Calculated properties

When thiospinel CuRh2S4 is calculated with r2SCAN+D4, the mean atomic volume is 17 A^3/atom. In the lab, it shows a volume of 16.76 Å³/atom (diffraction).
When Cs2Hg3I8 (Cm) is calculated with PBE0 (remark: it relaxed far from the starting structure), the mean atomic volume is 51 A^3/atom. In the lab, Cs2Hg3I8 (Cm) shows a volume of 45.23 Å³/atom (294 K, diffraction).
When NdIr2 (Fd-3m) is calculated with revTPSS, the mean atomic volume is 18 A^3/atom. When it is measured, the volume is 18.33 Å³/atom (diffraction).
We ran DFT-LDA on NaCl-type gadolinium arsenide and found that its mean atomic volume is 24 A^3/atom. In experiments on it, the volume is 25.08 Å³/atom (diffraction).